{"compound": "Cs2Pb2Cl3Br3", "space_group": "P-4m2", "method": "HSE06", "computed energy band gap [eV]": 2.4, "experiment": "CsPbBr1.5Cl1.5 (alloy, Pnma): band gap = 2.72 eV"}